First-principles data

GFN1-xTB (tight binding) predicts that Sn3Ge4Si3 [Cm] (-1.6% biaxial strain in the (100) plane) has a volume of 25.4 Å³/atom.

PBEsol gives O2 Si1 [I41/amd, no. 141] (+4.5% biaxial strain in the (100) plane, other dimensions held) a theoretical minimum direct energy gap of 5.219 eV. In the lab, unstrained O2 Si1 (P42/mnm) shows an optical gap of 8.75 eV (single crystal, 290 K, optical absorption threshold).

SevenNet-l3i5 (machine-learned potential) gives Nb1 Rb1 Se3 [Amm2, no. 38] (remark: without LO-TO splitting) a maximum zone-center phonon frequency (no LO-TO splitting) of 264 cm^-1.

r2SCAN predicts that K2SnCl6 [Fm-3m] has a CBM effective mass of 0.41 mₑ.